1. LiFeVO4 [Cmcm, No. 63]: r2SCAN+U net spin moment 0.00 μ_B/atom
2. RbHf7N8 [R-3m, No. 166]: r²SCAN formation energy from the elements -1.75 eV per atom
3. NaBiF6 [R-3, No. 148]: HSEsol V/N 17.7 Å³/atom [experimental value: volume 16.36 Å³/atom (diffraction)]
4. Ba3SiO [C2/c, No. 15]: r2SCAN+rVV10 crystallographic density D_x 4.17 g/cm^3, E_compound − E_competing phases 160 meV per atom, cohesive energy 4.16 eV per atom
5. Zr3AlGe2Si3 [Cmcm, No. 63]: r²SCAN crystallographic density D_x 5.62 g/cm^3, E_compound − E_competing phases 5 meV per atom, cohesive energy 5.37 eV per atom, density of states at the Fermi level 0.23 per eV per atom
6. Hf11WN16 [P-4, No. 81]: HSE theoretical energy gap 0.52 eV
7. Th2BeGa2Si3 [P63/mmc, No. 194]: r²SCAN net spin moment 0.00 μ_B/atom
8. Mg4SnAs4 [P-43m, No. 215]: r2SCAN+rVV10 elastic shear modulus 24 GPa, Young's modulus 63 GPa
9. CaNiZn2 [Cmcm, No. 63], (010) surface, no spin: r²SCAN surface energy σ 0.80 J/m²
10. MgGeO3 [R3c]: r²SCAN bulk modulus B_0 206 GPa [experimental value: bulk modulus 213 GPa (powder, X-ray diffraction in a diamond-anvil cell to 10 GPa)]
11. Rb2SnTe3 [P-1]: r2SCAN+rVV10 formation energy from the elements -0.83 eV per atom
12. In3AlSb4 [P-43m, No. 215]: r2SCAN+rVV10 elastic shear modulus 24 GPa, Young's modulus 63 GPa
13. LuCoC [P42/mmc, No. 131], dilute Cu dopant: r²SCAN ΔH_sol(Cu) 0.31 eV, solution enthalpy ΔH_sol of Cu at the solid solubility limit 0.45 eV, misfit volume of Cu 1.6 Å³, heat of solution at saturation minus that from the element 0.15 eV
14. Co2IrPd6Pt [P4/mmm, No. 123]: r²SCAN crystallographic density D_x 13.35 g/cm^3, E_compound − E_competing phases 50 meV per atom, cohesive energy 4.68 eV per atom, density of states at the Fermi level 1.08 per eV per atom
15. Ti2NbN3 [P4/nmm, No. 129]: r²SCAN V/N 9.9 Å³/atom
16. SrZn4 [I4/mmm, No. 139], (101) surface: r²SCAN electron work function 2.93 eV
17. Lu2ZnSe4 [P63mc, No. 186]: r²SCAN formation energy from the elements -1.71 eV per atom
18. NbGeAs [P4/nmm, No. 129], H interstitial defect: r²SCAN binding energy of an extra hydrogen atom to the host lattice -1.28 eV, partial atomic volume of a single added H atom 6.4 Å³, change in the cell's net magnetic moment due to a single hydrogen interstitial 0.00 μB
19. ilmenite-type CdGeO3: HSE theoretical energy gap 3.38 eV
20. CdAlSbSe [R3m, No. 160]: r²SCAN high-frequency dielectric constant ε_∞ (r2SCAN) 8.20
21. KBaInP2 [C2/m, No. 12]: r2SCAN+rVV10 formation energy from the elements -0.80 eV per atom
22. KNa2Li6Sb3 [Immm, No. 71], (031) surface: r²SCAN surface energy σ 0.39 J/m²
23. Li16La7Co8InH64 [P-3m1, No. 164]: r²SCAN crystallographic density D_x 3.52 g/cm^3, E_compound − E_competing phases 30 meV per atom, cohesive energy 2.95 eV per atom
24. YCu6Ga6 [Immm, No. 71], (101) surface: r²SCAN (remark: on the YCu2Ga2 side of (101), with the saddle 0.07 eV below the gas) kinetic barrier to dissociative adsorption of NH3 gas with the r2SCAN meta-GGA 0.00 eV